Simulation summary

HfGe2Si3N8 [Pm] (+1.6% biaxial strain in the (100) plane) was studied in PBE, where its electron effective mass equals 0.44 m_e.

Within PBEsol, Sc2GaAl3N6 [No. 8] (-1% axial strain in the [100] direction) is found to have a lattice constant a of 13.07 Å, a b lattice parameter of 3.003 Å, a lattice parameter c of 5.962 Å, a crystal density of 4.734 g/cm^3, a mean NN distance of 2.051 Å and a d_min(Sc–first shell) of 2.110 Å.

Nb2O5 [Pmmn] (-1% biaxial strain in the (010) plane) was studied in PET-OMat-S (machine-learned potential), where its strain energy per atom equals 1.817 meV/atom and its mean in-plane stress (negative in compression) equals -2.044 GPa.

Within PBE, WC-type NbN [P-6m2] (-1.6% biaxial strain in the (10-10) plane) is found to have a density of states N(E) averaged over approximately EF ± 0.2 eV of 0.119 states/eV per atom, a strain energy per atom of 12.94 meV/atom and a mean in-plane stress (negative in compression) of -11.93 GPa.

AuBiO2 [No. 99] was studied in PBE+D4+U, where its cell volume per atom equals 15.4 Å3/atom.

Within PBE+rVV10L, molybdenum mononitride [No. 194] ((0001) plane strained biaxially by +2%, remaining dimensions unchanged) is found to have a N(EF) of 0.412 states/eV per atom, a strain energy per atom of 19.35 meV/atom and a mean in-plane stress (negative in compression) of 14.93 GPa.

Mg3PAs [No. 67] (under biaxial strain of -3% in the (100) plane) was studied in PBE, where its lattice constant a equals 8.682 Å, its b lattice parameter equals 8.505 Å, its lattice parameter c equals 5.932 Å, its crystal density equals 2.712 g/cm^3, its mean NN distance equals 2.588 Å and its d_min(As–first shell) equals 2.608 Å.

SnMgO2 [No. 99] (at 8 gigapascals) was studied in PET-OMAD-S+D3(BJ) (machine-learned potential), where its cell volume per atom equals 13.4 Å3/atom.

A 2D slab of Zr3S2Se4 (lattice parameters set to Sn3S2Se4 values) was studied in PBE (remark: doubtful), where its VBM depth below vacuum equals 5.85 eV.

MoReS2Se2 [No. 187] (under biaxial strain of +1.6% in the (0001) plane) was studied in r2SCAN, where its density of states N(E) averaged over approximately EF ± 0.2 eV equals 0.467 states/eV per atom.

K4FeBi2 [No. 20] was studied in PBE, where its cell volume per atom equals 41.7 Å3/atom.

Within PBE, InFe2GaO6 [No. 164] (under biaxial strain of +0.75% in the (10-10) plane) is found to have a lattice parameter c of 12.29 Å, a crystal density of 5.665 g/cm^3, a mean NN distance of 2.004 Å, a d_min(Ga–first shell) of 2.096 Å, a longest center-to-vertex distance in the Ga coordination polyhedron of 2.131 Å and a lattice strain perpendicular to the (10-10) planes of -0.822 %.

Co2Ag [No. 139] (under biaxial strain of -3.6% in the (001) plane) was studied in PBEsol, where its net spin moment equals 1.04 μB per atom.

Within HSE06@PBE, 2H β-gallium selenide is found to have a calculated smallest direct gap of 1.593 eV. In the lab, it shows a smallest direct gap of 1.97 eV (powder, diffuse reflectance).

Within rigid-ion Morse (force field), ZnSiO3 [C2/m] (remark: doubtful: it relaxed to a cell whose proportions differ from the given one's by over 8%) is found to have a cell volume per atom of 10.8 Å3/atom. In experiments on ZnSiO3 (C2/c), the volume is 11.05 Å³/atom (diffraction).

M'-YTaO4 [P2/c] was studied in MACE-MPA-0 (machine-learned potential), where its heat of formation equals -3.43 eV atom⁻¹. As measured, YTaO4 (P2/c) has a formation enthalpy of -2067 kJ/mol (M' monoclinic, powder, 298 K, oxide melt solution calorimetry with literature oxide enthalpies).

Within r2SCAN, ordered Pd2Ge0.75Si0.25 [No. 25] (at 16 gigapascals) is found to have a density of states N(E) averaged over approximately EF ± 0.4 eV of 0.385 states/eV per atom.

CdZnW2O8 [No. 3] (+3% axial strain along [010] at fixed cross-section) was studied in PET-OMat-S (machine-learned potential), where its strain energy per atom equals 4.353 meV/atom and its σ (uniaxial, tension positive) equals 3.292 GPa.

ScBi2FeO6 [No. 146] ((0001) plane strained biaxially by +3%, remaining dimensions unchanged) was studied in PBE, where its electron effective mass equals 3.31 m_e.

Within PBE+U, ScNi2O4 [No. 2] is found to have a lattice constant a of 5.418 Å, a b lattice parameter of 5.456 Å and a lattice parameter c of 5.970 Å.

Within r2SCAN, scandium(III) selenide [No. 62] is found to have a calculated VBM–CBM gap of 0.51 eV. Experiment gives Sc2Se3 (Fddd) a band gap of 2.13 eV.

SbTaC2 [No. 186] was studied in PET-OMat-S (machine-learned potential), where its heat of formation equals 0.58 eV atom⁻¹.

Within rev-vdW-DF2, WNbSe2Te2 [No. 156] (under biaxial strain of -0.8% in the (0001) plane) is found to have a cell volume per atom of 23.5 Å3/atom.

AuBiTe2 [No. 156] was studied in rev-vdW-DF2, where its density of states N(E) averaged over approximately EF ± 0.2 eV equals 0.282 states/eV per atom and its mean magnitude of the group velocity on the Fermi surface equals 4.225 10⁵ m/s.

Within PBE, GeSi8C [Imm2] (+1.12% shear strain between [010] and [100]) is found to have a strain energy per atom of 0.340 meV/atom and a shearing stress of 0.535 GPa.

MgCdCu2O4 [No. 156] was studied in PET-OMat-S (machine-learned potential), where its Hill-averaged shear modulus GH equals 25.42 GPa, its isotropic Young's modulus in the Voigt–Reuss–Hill (VRH) scheme equals 70.85 GPa, its elastic stiffness coefficient c11 equals 141.0 GPa, its elastic stiffness coefficient c12 equals 92.10 GPa, its elastic stiffness coefficient c13 equals 88.36 GPa and its elastic stiffness coefficient c33 equals 189.7 GPa.

Within PBE, Lu2InGaO6 [No. 187] is found to have an electron effective mass of 0.32 m_e.

rubidium auride [No. 221] (under biaxial strain of +0.75% in the (001) plane) was studied in RPBE, where its strain energy per atom equals 0.249 meV/atom and its mean in-plane stress (negative in compression) equals 0.151 GPa.

4H-SiC [P63mc] (-0.75% biaxial strain in the (0001) plane) was studied in Vashishta (force field), where its cell volume per atom equals 10.2 Å3/atom. Experiment gives unstrained SiC (24-layer polytype, R3m) a volume of 10.37 Å³/atom (diffraction).

InBN2 [No. 166] was studied in PET-MAD-S 1.6 (machine-learned potential) (remark: without LO-TO splitting), where its highest phonon wavenumber at q = 0 (without LO–TO splitting) equals 602 cm^-1.

TaCr5N6 [Cm] was studied in PET-OMat-S (machine-learned potential), where its Hill-averaged shear modulus GH equals 166.8 GPa and its isotropic Young's modulus in the Voigt–Reuss–Hill (VRH) scheme equals 429.4 GPa.

Within PBE, distrontium cuprate [No. 71] is found to have a crystal density of 5.307 g/cm^3, a mean NN distance of 2.156 Å, a lattice constant a of 3.552 Å, a b lattice parameter of 3.976 Å, a lattice parameter c of 12.71 Å and a mean bond length between the Cu site and its 4 nearest neighbours of 1.978 Å. Experimentally, it has a = 12.72, b = 3.904, c = 3.496 Å (orthorhombic chain cuprate, powder X-ray diffraction, on the paper's own axes).